zincblende indium mononitride / PBEsol / mean atomic volume: 15.4 Å^3/atom [experimental value: InN (P63mc): volume = 15.39 Å³/atom (diffraction)]
In2CTe (R3m) / SevenNet-l3i5 (machine-learned potential) / mean atomic volume: 25.2 Å^3/atom
modified-fluorite ruthenia / MACE-MPA-0 (machine-learned potential) / mean atomic volume: 10.0 Å^3/atom [experimental value: RuO2 (P42/mnm): volume = 10.45 Å³/atom (diffraction)]
Ti2C (dititanium carbide) (Fd-3m) / LDA / mean atomic volume: 12.7 Å^3/atom
Sr2BiNbO6 (Pmm2) / SevenNet-l3i5 (machine-learned potential) / mean atomic volume: 17.6 Å^3/atom
Mo (molybdenum), at a pressure of 6 GPa / PBEsol / mean atomic volume: 15.0 Å^3/atom [experimental value: Mo (Im-3m) at ambient pressure: volume = 15.59 Å³/atom (diffraction)]
TiSi2O6 (C2), (100) in-plane biaxial strain of +2% / PBE / mean atomic volume: 15.0 Å^3/atom
ordered Mg0.5Zn2.5Sb2 (P-42m), at a pressure of 4.5 GPa / PBE / mean atomic volume: 24.3 Å^3/atom
RuCoPd2Si8 (P2/m) / PET-OMat-S (machine-learned potential) (remark: doubtful: it relaxed to a cell whose proportions differ from the given one's by over 8%) / mean atomic volume: 15.1 Å^3/atom
BeAl (P-6m2), at a pressure of 4 GPa / SevenNet-0 (machine-learned potential) / mean atomic volume: 12.4 Å^3/atom
Eu13Mn4Hg7 (R3m) / PBE+U / mean atomic volume: 32.9 Å^3/atom
ZrPCl (P-4m2), at a pressure of 2 GPa / vdW-DF-cx / mean atomic volume: 20.7 Å^3/atom
PdGe (palladium monogermanide) (P213) / SevenNet-0 (machine-learned potential) / mean atomic volume: 16.3 Å^3/atom [experimental value: PdGe (Pnma): volume = 15.75 Å³/atom (diffraction)]
ordered Ga0.5Al0.5Bi (R3m) / PET-OMat-S (machine-learned potential) / mean atomic volume: 33.8 Å^3/atom
Pd3Sn (P-6m2), +1.2% biaxial strain in the (0001) plane / PBE / mean atomic volume: 18.1 Å^3/atom [experimental value: unstrained Pd3Sn (Pm-3m): volume = 15.61 Å³/atom (diffraction)]
AlGaPAs (Pmc21) / PBE+D3 / mean atomic volume: 22.0 Å^3/atom
CdI2-type iron diiodide / rev-vdW-DF2 / mean atomic volume: 30.0 Å^3/atom
BP (boron monophosphide) (P63/mmc) / r2SCAN+rVV10 / mean atomic volume: 16.2 Å^3/atom [experimental value: BP (F-43m): volume = 11.77 Å³/atom (diffraction)]
TiSnSe4 (P2/m) / LDA / mean atomic volume: 22.7 Å^3/atom
orthorhombic platinum monosilicide (Pnma), (001) in-plane biaxial strain of +1.5% / PET-OMAD-S (machine-learned potential) / mean atomic volume: 15.1 Å^3/atom [experimental value: unstrained PtSi (Pnma): volume = 14.79 Å³/atom (diffraction)]
InCuO (Cmme), at a pressure of 15 GPa / PET-OMat-S (machine-learned potential) / mean atomic volume: 13.4 Å^3/atom
ordered Cd0.8Hg0.2Te (I-4) / Stillinger-Weber (force field) / mean atomic volume: 33.9 Å^3/atom
SiIn (Fm-3m) / CHGNet 0.3.0 (machine-learned potential) / mean atomic volume: 21.6 Å^3/atom
Sr2ZrTiO6 (Amm2) / PBEsol / mean atomic volume: 13.2 Å^3/atom
Ba2SrTi3O9 (Cmmm), uniaxial [010] strain of -2.4% / PBE / mean atomic volume: 12.6 Å^3/atom
ScYN2 (P4/mmm) / PBEsol / mean atomic volume: 12.8 Å^3/atom
MgLiSn (F-43m) / SCAN / mean atomic volume: 21.6 Å^3/atom
In2CdSnO4 (P4mm) / rVV10 / mean atomic volume: 18.1 Å^3/atom
B2 ruthenium monoaluminide / PBE / mean atomic volume: 13.5 Å^3/atom [experimental value: volume = 13.39 Å³/atom (diffraction)]
RuCo (Pm-3m) / PET-OMat-S (machine-learned potential) / mean atomic volume: 12.5 Å^3/atom
rhombohedral silver bismuth diselenide / PBE / mean atomic volume: 25.3 Å^3/atom [experimental value: volume = 24.77 Å³/atom (diffraction)]
AuLiZn2 (Fm-3m) / vdW-DF-cx / mean atomic volume: 14.6 Å^3/atom